Formula, Space group, Theory, Result, observed
Lu3RhAg2Al3, P-62m, DFT-r2SCAN, ρ_calc 8.67 g/cc; crystal binding energy relative to isolated atoms 4.47 eV per atom; DOS at the Fermi level 0.673 per eV per atom, -
BaLaCoPtO6, R-3, r2SCAN+U, ρ_calc 7.87 g/cc; decomposition energy (negative if stable) 45 meV atom⁻¹; DOS at the Fermi level 0.32 per eV per atom, -
NaVO2, Pnma, r2SCAN+U, calculated lowest direct bandgap 1.80 eV, -
LuSF, P213, DFT-PBE, volume per atom 18.3 Å³ per atom, LuSF (R-3m): volume = 18.72 Å³/atom (diffraction)